Simulation summary

Crystal	Space group	System	experiment	Theory	Theoretical smallest direct gap [eV]
Rb2CaSn2Se4	C2/m	(010) surface, 4.2 Å film	-	BEEF-vdW	1.231
MgBeSn$_{2}$As$_{4}$	No. 82	-	-	hybrid DFT (HSE06)	1.236
BaZnP(110)	No. 12	film thickness 11.7 Å	-	DFT-PBEsol	0.575
KBa$_{2}$BiO$_{5}$(100)	No. 71	film thickness 8.6 Å	-	DFT-PBEsol	1.353
1T-HfSe2	P-3m1	sheet, 1 layer	bulk HfSe2 (1T, P-3m1): smallest direct gap = 2.02 eV (reflectivity)	DFT (LDA)	1.348
Y2Se2Te	Immm	(010) surface, 8.4 Å film	-	GW (G₀W₀@PBEsol)	3.216
RbCa2Cl5	Immm	(100) surface, 10.5 Å film	-	hybrid DFT (HSE06)	5.429
Sr$_{3}$BeN$_{2}$O(110)	No. 123	film thickness 10.6 Å	-	hybrid DFT (HSE06)	1.816
Rb$_{2}$MgFeH$_{6}$(11$\bar{2}$0)	No. 164	film thickness 11.9 Å	-	hybrid DFT (HSE06)	2.227
TiSn4S5Se5	Cm	sheet, 2 layers	-	r²SCAN+D3(BJ)	0.809
Cs2PtH4	P42/mnm	(100) surface, 6.1 Å film	-	hybrid DFT (HSE06)	3.989
francium sodium aluminum chloride (Fr2NaAlCl6)	Fm-3m	-	-	r²SCAN+rVV10	4.709